First-principles data

HSE06 run on β-SnS (Cmcm) finished: theoretical min. direct gap = 1.03 eV [observed: SnS (orthorhombic, Pnma): smallest direct gap 1.3 eV (bulk)]
r²SCAN+rVV10 run on CuPb₂O₂Br (C2/m, No. 12) finished: theoretical min. direct gap = 2.34 eV
HSE06 run on SnHgK₂Te₄ (I-42m, No. 121) finished: theoretical min. direct gap = 1.37 eV
HSE06 run on Ir₂HgO₄ (Fd-3m, No. 227) finished: theoretical min. direct gap = 1.21 eV
HSE06 run on RbK₂O₃N (I4cm, No. 108) finished: theoretical min. direct gap = 1.23 eV
HSE06 run on LiScU2O8 (C2/m) finished: theoretical min. direct gap = 3.59 eV
HSE06 run on SnPbTl₂F₆ (R3, No. 146) finished: theoretical min. direct gap = 4.05 eV
HSE06+D3 run on NbKS₂ (P6₃/mmc, No. 194) finished: theoretical min. direct gap = 1.86 eV, theoretical density = 4.32 g/cm³, ΔE vs. competing phases = -48 meV/atom
r2SCAN run on IrBeCa₂O₆ (Pc, No. 7) finished: theoretical min. direct gap = 1.02 eV
HSE06 run on ZrGeTe4 (Cmc21) finished: theoretical min. direct gap = 0.86 eV
HSE06 run on OsMg₃H₆ (Amm2, No. 38) finished: theoretical min. direct gap = 2.76 eV
HSE06 run on Zn₃PCl₃ (Pm, No. 6) finished: theoretical min. direct gap = 2.75 eV
HSE06 run on La3AsO6 (P1) finished: theoretical min. direct gap = 4.74 eV
HSE06 run on SnTiS₃ (P2₁/m, No. 11) finished: theoretical min. direct gap = 1.18 eV
HSE06 run on RhCsF₄ (I4/mcm, No. 140) finished: theoretical min. direct gap = 2.55 eV
HSE06 run on NaBiF4 (P4/mmm) finished: theoretical min. direct gap = 6.51 eV, theoretical density = 5.91 g/cm³, ΔE vs. competing phases = -21 meV/atom
r2SCAN run on TiZrF₆ (Fm-3m, No. 225) finished: theoretical min. direct gap = 0.64 eV
r²SCAN+rVV10 run on KSeH (P2₁/m, No. 11) finished: theoretical min. direct gap = 3.26 eV
HSE06 run on K2SeBr6 (P4/mnc) finished: theoretical min. direct gap = 2.83 eV
HSE06 run on NbSe2Br2 (C2/m) finished: theoretical min. direct gap = 1.84 eV
HSE06 run on Bi₂ScK₃ (Ibam, No. 72) finished: theoretical min. direct gap = 1.17 eV
HSE06 run on 4H-CdBr₂ finished: theoretical min. direct gap = 4.07 eV [observed: CdBr2 (R-3m): band gap 4.5 eV]
HSE06 run on ThCs₂Se₃ (C2/m, No. 12) finished: theoretical min. direct gap = 3.48 eV, theoretical Eg^SOC = 3.23 eV
HSE06 run on ThOSe (P4/nmm, No. 129) finished: theoretical min. direct gap = 1.61 eV [observed: band gap 1.65 eV (single crystal, single-crystal optical absorption)]